{"compound": "NdPd2Sn2", "space_group": "P4/nmm", "system": "(001) surface", "method": "r2SCAN", "surface energy [J/m²]": 1.18}
{"compound": "B2 RuGa", "space_group": "#221", "system": "(221) surface", "method": "r2SCAN", "work function φ [eV]": 4.78}
{"compound": "CuGaTeS", "space_group": "#9", "method": "r2SCAN", "E_form [eV/atom]": -0.49}
{"compound": "D03 FeCo3", "method": "r2SCAN+DMFT at 600 K with a fixed double counting", "T_vis of a 10 nm metal film from DMFT [%]": 20, "PM-phase bandgap Eg in the DMFT calculation of optical spectra [eV]": 0.0, "DMFT optical spectral weight below 0.5 eV relative to band theory [%]": 65, "α_DMFT(λ = 5000 nm) [per μm]": 42.8, "reflectivity at 5000 nm (DMFT) [%]": 90, "DMFT solar absorptance of a flat surface [%]": 27.7}
{"compound": "MgHfN2", "space_group": "#141", "method": "rev-vdW-DF2", "calculated Eg [eV]": 0.77}
{"compound": "Sc4MgIn3", "space_group": "Pmma", "method": "r2SCAN", "atomic volume [Å3/atom]": 22.4}
{"compound": "Mg2Al2S5", "space_group": "#164", "method": "HSE06", "magnetization M [μB/atom]": 0.00}
{"compound": "DyMgAl", "space_group": "#189", "system": "(30-31) surface", "method": "r2SCAN", "surface energy [J/m²]": 1.31}
{"compound": "AgZn2AlS4", "space_group": "I-42m", "method": "r2SCAN", "BTE-calculated LTC along the a axis at 300 K using r2SCAN [W/(m·K)]": 4.69, "lattice thermal conductivity along the b axis at 300 K (BTE, r2SCAN) [W/(m·K)]": 4.69, "phonon thermal conductivity along the c axis at 300 K from r2SCAN Boltzmann transport calculations [W/(m·K)]": 3.49, "phonon mean-free-path at a normalised accumulated thermal conductivity of 0.5 at 300 K (Peierls–Boltzmann equation, r²SCAN) [nm]": 103.2, "average lattice thermal conductivity κL at 300 K without isotope scattering (Boltzmann transport equation, r2SCAN) [W/(m·K)]": 4.37, "τ_4ph⁻¹/τ_tot⁻¹ for heat-carrying modes (r2SCAN-BTE, T = 300 K) [%]": 23.0}
{"compound": "K2MnTe2", "space_group": "#72", "method": "r2SCAN", "atomic volume [Å3/atom]": 36.4, "measured": "volume = 36.25 Å³/atom (diffraction)"}
{"compound": "Hf2Fe3Ir", "space_group": "#194", "method": "phonons alone in PBEsol, with the spins held in order, at 300 K", "electron mean free path due to electron-phonon scattering at 300 K [nm]": 2.4, "phonon-limited electrical resistivity at 300 K [micro-ohm cm]": 69.94}
{"compound": "Zn3N2", "space_group": "#206", "method": "r2SCAN", "BTE-calculated LTC along the a axis at 300 K using r2SCAN [W/(m·K)]": 2.90, "lattice thermal conductivity along the b axis at 300 K (BTE, r2SCAN) [W/(m·K)]": 2.90, "phonon thermal conductivity along the c axis at 300 K from r2SCAN Boltzmann transport calculations [W/(m·K)]": 2.90, "phonon mean-free-path at a normalised accumulated thermal conductivity of 0.5 at 300 K (Peierls–Boltzmann equation, r²SCAN) [nm]": 31.8, "average lattice thermal conductivity κL at 300 K without isotope scattering (Boltzmann transport equation, r2SCAN) [W/(m·K)]": 2.93, "τ_4ph⁻¹/τ_tot⁻¹ for heat-carrying modes (r2SCAN-BTE, T = 300 K) [%]": 10.7}
{"compound": "BaLaCuTe3", "space_group": "Pnma", "method": "r2SCAN", "calculated density [g/cm^3]": 5.88, "energy relative to competing phases [meV per atom]": -17, "atomization energy per atom [eV/atom]": 4.32}
{"compound": "defect chalcopyrite ZnGa2S4", "system": "(101) surface", "method": "r2SCAN+rVV10", "remark": "may be polar", "surface energy [J/m²]": 0.73}
{"compound": "Hf3Zr5N8", "space_group": "#164", "method": "r2SCAN, at 300 K with vibrations", "equilibrium volume at 300 K (r2SCAN + phonons) [Å3/atom]": 12.03}
{"compound": "InAsF6", "space_group": "#148", "system": "(10-11) surface", "method": "r2SCAN+rVV10", "remark": "perhaps lowered by a distortion", "surface energy [J/m²]": 0.69}